Li2SrSe2 (space group No. 164) / SCAN+rVV10 / V/N: 22.9 Å3/atom
Al2B4AsP5 (space group No. 8) / r2SCAN+rVV10 / V/N: 14.7 Å3/atom
Ta2Nb (space group No. 139) / DFT (r2SCAN) / V/N: 18.0 Å3/atom
elpasolite Cs2KInF6 (space group No. 225) / DFT (r2SCAN) / V/N: 19.9 Å3/atom
CsAgSn2O3 (space group No. 5) / MACE-MPA-0 (machine-learned potential) / V/N: 25.4 Å3/atom
Au2CdHfSe2Te2 (space group No. 42) / BEEF-vdW / V/N: 31.6 Å3/atom
Mo2WSe6 (space group Cm), at 1.5 GPa / r2SCAN+D3(BJ) / V/N: 19.9 Å3/atom
Al3PAs2 (space group No. 119), -0.8% isotropic strain within the (110) plane / PET-OMat-S+D3(BJ) (machine-learned potential) / V/N: 21.7 Å3/atom
MgSc2In (space group No. 225) / DFT (r2SCAN) / V/N: 22.4 Å3/atom
GaPO4 (space group No. 82), +0.5% [110] uniaxial strain / vdW-DF3-opt2 / V/N: 14.4 Å3/atom [experiment: unstrained GaPO4 (P3121): volume = 12.74 Å³/atom (293 K, diffraction)]
KCd2InTe4 (space group I-42m) / hybrid DFT (HSE06) / V/N: 39.3 Å3/atom
Al5PBi2Sb2 (space group R3m) / DFT (r2SCAN) / V/N: 28.6 Å3/atom
BaNi2P2 (space group No. 139), at 4.5 gigapascals / hybrid DFT (HSE06) / V/N: 17.4 Å3/atom
Ra2YPO6 (space group No. 225) / DFT (r2SCAN) / V/N: 13.5 Å3/atom
SrCaPt2Ga (space group Imm2), -0.5% biaxial strain in the (010) plane / SevenNet-0 (machine-learned potential) / V/N: 22.7 Å3/atom
NbTi5C6 (space group P-3m1), +3% uniaxial strain along [0001] / GFN1-xTB (tight binding) / V/N: 9.5 Å3/atom
La2CuZnAl6 (space group No. 99) / WC / V/N: 19.5 Å3/atom
HfTa2VC3 (space group No. 160) / DFT (r2SCAN) / V/N: 12.1 Å3/atom
ScVO2Br2 (space group No. 25) / r2SCAN+D3(BJ) / V/N: 19.1 Å3/atom
SrLaAg2P2 (space group No. 164) / DFT (LDA) / V/N: 21.6 Å3/atom
MgAgScTe3 (space group Cm) / vdW-DF / V/N: 36.0 Å3/atom
LaTi2Ga2 (space group No. 139) / DFT (PBEsol) / V/N: 20.6 Å3/atom
RhPt3Zn4 (space group No. 123) / PET-OMat-S (machine-learned potential) / V/N: 14.3 Å3/atom
GaAlO3 (space group No. 31) / BLYP / V/N: 14.8 Å3/atom